Simulation summary

r2SCAN gives SrIn2O4 (Pnma) a calculated smallest direct gap of 2.645 eV. Measurements on it find a band gap of 3.6 eV (tunnel structure).

HSE06 predicts that SnGeSi2O8 (No. 65) has a calculated smallest direct gap of 4.603 eV.

WC predicts that CdZn2Te3 (No. 156) (under 1.5 GPa) has a calculated smallest direct gap of 0.920 eV.

rSCAN gives Mg3HgTe4 (No. 215) (under 6 GPa) a calculated smallest direct gap of 1.839 eV.

r²SCAN+D3(BJ) gives ZrTeS4 (No. 10) (+3.6% shear deformation between [100] and [010]) a calculated smallest direct gap of 1.243 eV.

LDA gives PbZnSSe (P3m1) a calculated smallest direct gap of 1.124 eV.

DD-r²SCANH predicts that Al2Si2O7 (No. 12) has a calculated smallest direct gap of 9.483 eV.

HSE06+D3(BJ) gives beta-vanadium pentoxide (under uniaxial strain of -1.2% in the [100] direction) a calculated smallest direct gap of 3.290 eV, a strain energy Es of 0.848 meV atom⁻¹ and an axial stress under uniaxial loading (tensile positive) of -2.103 GPa. In the lab, unstrained V2O5 (Pmmn) shows a smallest direct gap of 2.3 eV (powder, diffuse reflectance).

vdW-DF3-opt1 predicts that zinc-blende beryllium oxide (under 4 GPa) has a calculated smallest direct gap of 7.864 eV. As measured, BeO (P63mc) at ambient pressure has a band gap of 10.6 eV.

HSE03 gives silicon diselenide (No. 122) (+2.4% (001) biaxial strain) a calculated smallest direct gap of 3.356 eV.

r2SCAN predicts that Al2S2Se (No. 71) has a calculated smallest direct gap of 1.724 eV.

HSE06 gives Mg2CdZnO4 (No. 115) (under uniaxial strain of -1% in the [001] direction) a calculated smallest direct gap of 2.938 eV.

WC gives fluorite calcium fluoride a calculated smallest direct gap of 7.601 eV. When it is measured, the smallest direct gap is 11.7 eV (fluorite, single crystal, Γ15-Γ1 interband transition, above exciton peak, reflection spectra).

DD-r²SCANH gives barium metatantalate (No. 12) a calculated smallest direct gap of 6.979 eV. When BaTa2O6 (tetragonal, P4/mbm) is measured, the band gap is 3.8 eV.

HSE06 gives Ga4BAs5 (I-4m2) a calculated smallest direct gap of 1.213 eV.

optB88-vdW gives Cs2SnHgBr6 (No. 148) (+3.6% (0001) biaxial strain, out-of-plane dimension fixed) a calculated smallest direct gap of 1.110 eV.

HSE06 predicts that chalcopyrite silver gallium sulfide has a calculated smallest direct gap of 2.253 eV. In the lab, AgGaS2 (I-42d) shows a band gap of 2.56 eV.

HSE06 predicts that PbSnSSe (No. 160) has a calculated smallest direct gap of 0.303 eV.

HSEsol gives Sc2YN3 (No. 71) a calculated smallest direct gap of 1.445 eV.

DD-r²SCANH gives Rb2BaSrSb2 (P-4m2) a calculated smallest direct gap of 2.151 eV.

revTPSS gives Ca2PbCl6 (No. 12) a calculated smallest direct gap of 3.931 eV.

DD-r²SCANH predicts that rhombohedral lithium niobate (No. 161) has a calculated smallest direct gap of 5.886 eV. In the lab, it shows a smallest direct gap of 4.0 eV (single crystal, 298 K, direct transition).

r²SCAN+rVV10 gives sulfur trioxide (No. 14) (+3% (010) biaxial strain, out-of-plane dimension fixed) a calculated smallest direct gap of 6.225 eV.

HSE06 gives PbSnTeSe (No. 11) (+1.2% shear deformation between [100] and [010]) a calculated smallest direct gap of 0.554 eV.